1. orthorhombic lanthanum uranium tungsten boride (LaUW2B8) [#38]: PET-OMat-S (machine-learned potential) V/N 11.0 A^3/atom
2. tetragonal strontium zinc phosphide (SrZn2P2) [#139]: r2SCAN+D4 V/N 19.8 A^3/atom
3. tetragonal CsO4I [#141]: HSE06 V/N 23.1 A^3/atom; vs lab value: CsO4I (Pnma): volume 21.20 Å³/atom (diffraction)
4. Mg2SnSiP4 [I-4]: r2SCAN+rVV10 V/N 22.7 A^3/atom
5. monoclinic titanium oxide (Ti5O2) [#15]: r²SCAN V/N 12.9 A^3/atom
6. monoclinic Ca2AgAu3Ge2S4Se4 [#3]: r²SCAN V/N 25.3 A^3/atom
7. NbMoAl2 [P4mm]: TM V/N 16.1 A^3/atom
8. monoclinic Sc4HfTi3Ir6 intermetallic [#8]: PBEsol V/N 17.5 A^3/atom
9. CsTiSeS2 [P-1]: PBEsol V/N 30.3 A^3/atom
10. monoclinic Ni4Fe4CoPd5 intermetallic [#6]: PBEsol V/N 12.4 A^3/atom
11. Y6RuRh5 [Cmmm]: PET-OMat-S (machine-learned potential) V/N 20.1 A^3/atom
12. cubic barium arsenide (Ba2As) [#225]: MACE-MPA-0 (machine-learned potential) V/N 41.0 A^3/atom; vs lab value: Ba2As (I4/mmm): volume 38.07 Å³/atom (diffraction)
13. monoclinic lithium silver oxide (Li3Ag2O4) [#12]: BEEF-vdW V/N 11.7 A^3/atom
14. BaSrZn2SiSn [P3m1]: PBEsol V/N 26.7 A^3/atom
15. orthorhombic TiGeO4 [#65]: SevenNet-0+D3(BJ) (machine-learned potential) V/N 10.1 A^3/atom
16. cubic ZrTaCo4 intermetallic [#216]: PET-OMat-S (machine-learned potential) V/N 13.2 A^3/atom
17. chalcopyrite ZnSnN2: PBEsol V/N 13.4 A^3/atom
18. tetragonal niobium silicide (Nb3Si2) [#127]: PBEsol V/N 15.6 A^3/atom
19. In3GaAl4SbAs7 [Pm]: MACE-MPA-0 (machine-learned potential) V/N 26.3 A^3/atom
20. orthorhombic MgZnGa2Al2O8 [#44]: MACE-MPA-0 (machine-learned potential) V/N 10.3 A^3/atom
21. orthorhombic Cu3Au3In2 intermetallic [#47]: PBEsol V/N 15.8 A^3/atom
22. tetragonal LaLuO2Te [#107]: LDA V/N 19.1 A^3/atom
23. Y6PdBi2 [P-62m]: r²SCAN V/N 28.6 A^3/atom
24. rhombohedral Sc4Pt2Ag intermetallic [#166]: r²SCAN V/N 20.1 A^3/atom
25. tetragonal Ba2La4As3N2 [#139]: PET-MAD-S 1.6 (machine-learned potential) V/N 28.2 A^3/atom
26. orthorhombic Ag2SiSe3 [#36]: r²SCAN V/N 24.7 A^3/atom
27. monoclinic cadmium zinc selenide (CdZn2Se3) [#11]: rVV10 V/N 24.2 A^3/atom
28. monoclinic Hf2Zr2Se4Te3S [#8]: vdW-DF-cx V/N 26.1 A^3/atom
29. orthorhombic bismuth gallium oxide (BiGaO3) [#54]: PET-OMat-S+D3(BJ) (machine-learned potential) V/N 14.1 A^3/atom
30. monoclinic ordered HfTe0.5Se3.5 [#6]: r²SCAN V/N 25.8 A^3/atom
31. cotunnite PbCl2 [#62]: HSE06 V/N 28.3 A^3/atom; vs lab value: volume 25.91 Å³/atom (diffraction)
32. trigonal LaScNi2Ga2 intermetallic [#164]: PBEsol V/N 17.8 A^3/atom